Within PBE, CdAs2O6 (P-31m) is found to have a K0 of 128 GPa.

Within r²SCAN+rVV10, Ta2Nb2O5F10 (Imm2) is found to have a ρ_calc of 5.03 g/cm3 and an energy of cohesion of 6.02 eV/atom.

Measurements on Li(Fe0.8Al0.2)5O8 (alloy) find a saturation moment per atom of 0.0886 μB (absolute saturation, 0 K). the lithium iron aluminum oxide LiFe4AlO8 (C2/m) was studied in r²SCAN+U, where its maximum local magnetic moment equals 3.94 μ_B, its μ0M equals 0.00 T and its energy gain of the FM state over the most stable alternative spin configuration equals -216.5 meV per magnetic atom.

Cs2SnI3Br3 (Pmn21) was studied in r²SCAN+rVV10, where its formation energy from the elements equals -1.26 eV/atom.

Within r²SCAN+rVV10, LuTeF (P63/mmc) is found to have a formation energy from the elements of -2.73 eV/atom.

Within r2SCAN, orthorhombic CaMoO3 (bands: r2scan) is found to have a W (frontier d-orbital bandwidth) of 3.04 eV, a largest transfer integral within the frontier d-band manifold of 0.378 eV and a spread in frontier d-orbital energies εd of 0.24 eV.

Measurements on Fe2MnSi (Fm-3m) find a volume of 10.92 Å³/atom (diffraction). the iron manganese silicide Fe2MnSi (P4/mmm) was studied in PBE, where its V/N equals 11.4 Å³/atom.

Within r2SCAN, the potassium vanadium oxide KV2O4 (C2/m) is found to have a ρ_calc of 3.64 g/cm3, an energy relative to the most stable decomposition products of 44 meV atom⁻¹, an energy of cohesion of 5.60 eV/atom and a total DOS at the Fermi energy of 0.22 per eV per atom.

Within r2SCAN, the barium osmium oxide BaOs2O6 (Cmmm) is found to have a formation energy from the elements of -1.61 eV/atom.

iron phosphate (C222) (compare: structure) was studied in RPBE against the same structure, where its relative energy ΔE_RPBE with respect to the trial's reported lower-energy structure equals -4 meV atom⁻¹.

Within HSE06, Cs4TeCl2 (P4/mmm) is found to have a calculated minimum direct band gap of 2.65 eV.

cesium tin iodide (Pnma) was studied in r2SCAN, where its electronic dielectric permittivity εel (r2SCAN meta-GGA) equals 6.62.

Within r²SCANh, Pb2MgTeO6 (Fm-3m) is found to have a calculated Eg of 4.27 eV.

Within HSE06, In4Sb3P (Pmm2) is found to have a calculated minimum direct band gap of 0.27 eV.

the lithium titanium selenide Li2TiSe3 (C2/m) was studied in r2SCAN, where its ρ_calc equals 4.32 g/cm3, its energy relative to the most stable decomposition products equals -1 meV atom⁻¹ and its energy of cohesion equals 3.93 eV/atom.

Within r2SCAN, Pt2Mo-type MoNi2 is found to have a formation energy from the elements of -0.04 eV/atom.

the potassium tantalum sulfide KTaS3 (P63mc) was studied in r²SCAN+rVV10, where its V/N equals 24.8 Å³/atom.

MgCd(BF4)F3 (P-3) was studied in r²SCAN+rVV10, where its K0 equals 38 GPa.

Within PBE, the neodymium nickel silicide NdNi2Si2 (I4/mmm) (remark: 4f levels left out) is found to have a calculated Eg of 0.00 eV.

the strontium chromium tungsten oxide Sr2CrWO6 (C2/m) was studied in r²SCAN+U, where its V/N equals 12.1 Å³/atom.

the zinc cobalt oxide Zn4CoO5 (P3m1) was studied in r²SCAN+U, where its magnetic moment per atom equals 0.00 μB per atom.

Within r²SCAN+U, Ce2Ti3O9 (P4/mmm) is found to have a formation energy from the elements of -3.54 eV/atom.

Within r2SCAN, Mn2TaN3 (Cc) is found to have a ρ_calc of 7.13 g/cm3 and an energy of cohesion of 5.68 eV/atom.

Li4HfO3F2 (Immm) was studied in r2SCAN, where its magnetic moment per atom equals 0.00 μB per atom.